Computed values

When hexagonal lanthanum oxysulfide (P-3m1, #164) is calculated with r²SCAN, the proportion of oxygen p states at the valence band edge is 11 %.
When Ta<sub>5</sub>Ge<sub>3</sub>B (P6<sub>3</sub>/mcm, #193) is calculated with GGA-PBE, the heat of formation is -0.45 eV/atom.
When Li<sub>3</sub>(CN<sub>2</sub>)(OCN) (P3m1, #156) is calculated with r²SCAN, the mean atomic volume is 11.4 Å³ per atom.
We ran r²SCAN on Li2TiO3 (Immm) and found that its shear elastic modulus is 99 GPa and its tensile modulus is 239 GPa.
We ran HSE on CuSi<sub>2</sub>P<sub>3</sub> (Cc, #9) and found that its calculated VBM–CBM gap is 0.98 eV.
When YCu<sub>3</sub>Te<sub>3</sub> (R-3, #148) is calculated with r²SCAN+rVV10, the calculated VBM–CBM gap is 0.82 eV. Experimentally, YCu3Te3 (trigonal, P-3) has a band gap of 0.72 eV (thermal gap from conductivity).
We ran r²SCAN+U on La<sub>4</sub>CuFe<sub>2</sub>O<sub>12</sub> (P-1, #2) and found that its mean atomic volume is 12.2 Å³ per atom.
We ran r²SCAN on GdZnSi (I4<sub>1</sub>md, #109) and found that its bulk modulus B<sub>0</sub> is 91 GPa.
We ran PBEsol against the same structure on potassium aluminum sulfate (P-3m1, #164) (compare: structure) and found that its PBEsol total energy minus that of the lower structure in the attempt's report is 34 meV per atom.
When MnPd<sub>2</sub>F<sub>6</sub> (P4<sub>2</sub>/mnm, #136) is calculated with HSE, the net magnetic moment μ is 0.11 μB per atom.
We ran GGA-PBE on ZrOS (Pmmn) and found that its mean atomic volume is 21.4 Å³ per atom. Measurements on ZrOS (P213) find a volume of 15.40 Å³/atom (diffraction).
When V3Ir5 (Cmmm) is calculated with GGA-PBE, the maximum on-site magnetic moment is 0.27 Bohr magnetons, the magnetization is 0.00 T, the spin polarization ratio at the Fermi energy (absolute value) is 0.0 % and the lowest energy among non-FM spin configurations, referenced to FM is -1 meV per magnetic atom.